Simulation summary

Q: What does PBEsol+DMFT give for Cr$_{2}$Pt$_{3}$ (space group No. 139)?
A: The largest screened d-shell local moment in the paramagnetic phase is 1.145 μ_B, the largest instantaneous d-shell magnetic moment is 2.380 μ_B and the quasiparticle mass enhancement 1/Z is 2.008.

Task: estimate the rVV10 result for MnTe$_{2}$ (space group No. 194) (remark: not the ground state; without LO-TO splitting).
Answer: highest phonon wavenumber at q = 0 (without LO–TO splitting) 213 cm^-1
Experiment gives MnTe2 (Pa-3) a highest zone-centre phonon of 183 cm⁻¹ (single crystal, polarised Raman scattering).

Q: What does WC give for Mg$_{2}$Cd (space group No. 15) (on the lattice of Mg2Rh)?
A: The density of electronic states g(E) within roughly 0.2 eV on either side of the Fermi level is 0.290 states/eV per atom.

Task: estimate the mBEEF result for Ga$_{2}$Al$_{2}$P$_{3}$Sb (space group No. 156).
Answer: calculated minimum vertical band gap 0.176 eV